First-principles data

At the hybrid DFT (HSE06) level, InGa4AlSb6 (Cm) shows a calculated band gap of 0.84 eV.
At the EV93 level, the (001) facet of ordered RhAs<sub>0.5</sub>Sb<sub>0.5</sub> (P2<sub>1</sub>/c, no. 14) (11.5-Å-thick slab) shows a calculated band gap of 0.00 eV.
According to DFT (r2SCAN), the (100) facet of HfZn<sub>8</sub> (I4/mmm, no. 139) (8.3-Å-thick slab) has a calculated band gap of 0.00 eV.
According to HISS, the (101) facet of ordered Ba<sub>0.5</sub>Ca<sub>0.5</sub> (P4/nmm, no. 129) (8.3-Å-thick slab) has a calculated band gap of 0.00 eV.
At the hybrid DFT (HSE06) level, Cd<sub>3</sub>HgS<sub>2</sub>Te<sub>2</sub> (P3m1, no. 156) shows a calculated band gap of 0.51 eV.
According to DFT-PBEsol, the (101) facet of Al<sub>2</sub>Ru<sub>5</sub>Ta<sub>2</sub>Ti (P4/mmm, no. 123) (12.1-Å-thick slab) has a calculated band gap of 0.00 eV.
According to hybrid DFT (HSE06), the (010) facet of C<sub>6</sub>Ti<sub>5</sub>Zr (C2/m, no. 12) (13.9-Å-thick slab) has a calculated band gap of 0.00 eV.
At the SOGGA level, the (100) facet of Cl<sub>3</sub>RbSr (Pnma, no. 62) (7.9-Å-thick slab) shows a calculated band gap of 4.62 eV.
According to HISS, the (001) facet of Cl<sub>4</sub>Gd<sub>2</sub>S (C2/c, no. 15) (6.8-Å-thick slab) has a calculated band gap of 4.43 eV.
At the SG4 level, BaCu<sub>2</sub>Si (P6<sub>3</sub>/mmc, no. 194) shows a calculated band gap of 0.00 eV.
At the r2SCAN+SOC level, the (101) facet of Cu<sub>4</sub>Pd<sub>5</sub> (I4/mmm, no. 139) (10.1-Å-thick slab) shows a calculated band gap of 0.00 eV.
According to hybrid DFT (HSE06), the (101) facet of scheelite O<sub>4</sub>ScV (13.2-Å-thick slab) has a calculated band gap of 4.21 eV. Experiment gives bulk O4ScV (I41/amd) an optical gap of 3.49 eV (77 K, lowest band of the luminescence excitation spectrum).
At the DFT-PBEsol level, a film, in (010) orientation, of Ag<sub>2</sub>Cu<sub>2</sub>O<sub>6</sub>Te (approximately 9 Å thick, indexed in the ordered unit cell, with Cr on the outermost Cu sites) shows a calculated band gap of 0.00 eV.
According to revTPSS, β-BaF<sub>6</sub>Zr has a calculated band gap of 6.79 eV.
According to hybrid DFT (HSE06), Rb<sub>2</sub>Se<sub>4</sub>SrZn<sub>2</sub> (C2/m, no. 12) has a calculated band gap of 2.62 eV.
At the hybrid DFT (HSE06) level, the (11-20) surface of Ga2Al2P3As (P3m1) (9.7 Å film) shows a calculated band gap of 2.28 eV.
According to DFT (LDA), the (010) facet of N<sub>3</sub>VZr<sub>2</sub> (Immm, no. 71) (4.5-Å-thick slab) has a calculated band gap of 0.00 eV.
At the hybrid DFT (HSE06) level, a film, in (101) orientation, of Au<sub>2</sub>In (~9 Å thick, outermost In replaced by Sn) shows a calculated band gap of 0.00 eV.
According to hybrid DFT (HSE06), the (100) facet of SeTi<sub>2</sub> (C2/m, no. 12) (6.9-Å-thick slab) has a calculated band gap of 0.00 eV.
According to DFT (LDA), Ga<sub>2</sub>PoSe<sub>4</sub> (I4/m, no. 87) has a calculated band gap of 1.08 eV.
At the hybrid DFT (HSE06) level, the (11-20) facet of NiAs-type AlP (5.4-Å-thick slab) shows a calculated band gap of 0.00 eV. Experimentally, bulk AlP (F-43m) has a band gap of 2.49 eV (300 K, indirect).
According to DFT (LDA), the (11-20) facet of AlAuC<sub>2</sub>V<sub>4</sub> (P-6m2, no. 187) (4.3-Å-thick slab) has a calculated band gap of 0.00 eV.
At the DFT-PBEsol level, Al<sub>6</sub>HfNb<sub>5</sub>Pd<sub>4</sub> (Amm2, no. 38) shows a calculated band gap of 0.00 eV.
At the hybrid DFT (HSE06) level, the (101) facet of HfSb<sub>2</sub> (I4/mcm, no. 140) (11.3-Å-thick slab) shows a calculated band gap of 0.00 eV.
At the DFT-PBEsol level, the (110) surface of Ag6ZnSn2 (Immm) (8.5 Å film) shows a calculated band gap of 0.00 eV.
At the optB86b-vdW level, GeO<sub>4</sub>Sr<sub>2</sub> (Fddd, no. 70) shows a calculated band gap of 3.55 eV.
At the DFT (r2SCAN) level, BaCa<sub>2</sub>O<sub>12</sub>SrTi<sub>2</sub>Zr<sub>2</sub> (R3m, no. 160) shows a calculated band gap of 2.98 eV.
At the HSEsol+SOC level, Mg3Sc2Co2 (P2/m) shows a calculated band gap of 0.00 eV.
At the hybrid DFT (HSE06) level, GeNi<sub>3</sub>Si (P-6m2, no. 187) shows a calculated band gap of 0.00 eV.
At the N12-SX level, Al<sub>2</sub>GeMgN<sub>4</sub> (I-42m, no. 121) shows a calculated band gap of 4.78 eV.
According to PBEsol+DMFT, GeHf<sub>4</sub>Ni (I422, no. 97) has a calculated band gap of 0.00 eV.
At the DFT-PBEsol level, AsGa<sub>3</sub>InSb<sub>3</sub> (R3m, no. 160) shows a calculated band gap of 0.00 eV.